Simulation summary

DFT (PBEsol) gives orthorhombic CrOs3 (Pmmn) a crystal density of 19.43 g/cm^3, a mean NN distance of 2.617 Å, a lattice parameter along the a axis of 4.247 Å, a lattice parameter b of 5.376 Å, a unit-cell edge length c of 4.661 Å and a mean distance between the osmium site and the 12 closest atoms of 2.661 Å.

DFT (PBEsol) predicts that infinite-layer NiO2Pr has a crystal density of 8.129 g/cm^3, a mean NN distance of 2.067 Å, a lattice parameter along the a axis of 3.845 Å, a unit-cell edge length c of 3.200 Å and a mean distance between the praseodymium site and the 8 closest atoms of 2.501 Å. Measurements on NiO2Pr (P4/mmm) find a = 3.94, c = 3.284 Å (infinite-layer tetragonal, 300 K, powder XRD).